{"formula": "NbP", "sg": "P-6m2", "xc": "BLYP", "average volume per atom [Å³/atom]": 16.9}
{"formula": "Ge1 O6 Si1 W1", "sg": "No. 3", "case": "ε_[001] = +1.5%, uniaxial", "xc": "MACE-MPA-0 (machine-learned potential)", "average volume per atom [Å³/atom]": 17.6}
{"formula": "As1 Ca1 I1 Mg1", "sg": "No. 25", "xc": "PBE+SOC", "average volume per atom [Å³/atom]": 37.7}
{"formula": "wurtzite aluminum nitride", "case": "external pressure of 9 GPa", "xc": "CHGNet 0.3.0 (machine-learned potential)", "average volume per atom [Å³/atom]": 10.2, "observed": "AlN (P63mc) at ambient pressure: volume 10.43 Å³/atom (diffraction)"}